HSE run on Ba4Sr4Y4Al3SiO17N2F in Cm finished: computed Eg = 4.1 eV
r2SCAN, Reuss's bound at 300 K run on LiFe7Co16Sn7P in F-43m finished: r2SCAN Reuss-averaged bulk modulus at room temperature = 168.3 GPa
r²SCAN run on YB3C3 in Pm-3n finished: formation energy from the elements = -0.1 eV/atom
RPBE run on sodium indium oxide (Na5InO4) in Pmmn, (101) face (remark: relaxed again to a volume 9% larger than its try's) finished: DFT (RPBE) adsorption energy for H* = -0.61 eV
HSEsol run on ordered In16SbTe7.5S15.5 in P1 finished: computed band gap with SOC = 1.73 eV, ρ = 4.55 g/cm3, E_compound − E_competing phases = 42 meV per atom
r²SCAN run on PbTi2O6 in C2/m, (20-1) surface finished: surface energy = 0.9 J/m^2
an estimate of Ce³⁺'s light (PBEsol ΔSCF and a learned potential's force constants, scaled to measurement) run on monocalcium aluminate in Pnma finished: estimated photon energy of 5d → 4f emission from trivalent cerium = 3.08 eV
r2SCAN+rVV10 run on Ag2HgSnTe2Se2 in C2 finished: formation energy from the elements = -0.2 eV/atom
r²SCAN run on zirconium nickel tin antimonide (Zr4Ni4Sn3Sb) in P-43m finished: total magnetic moment per atom = 0.0 μB per atom
HSE run on Ge17Te2 in R-3m finished: computed Eg = 0.4 eV
r2SCAN+rVV10 run on K2PtTe2 in Immm, (110) surface finished: valence band maximum below the vacuum level = 3.6 eV
r²SCAN run on iron cobalt nickel arsenide (Fe2CoNiAs8) in P-1 finished: total magnetic moment per atom = 0.0 μB per atom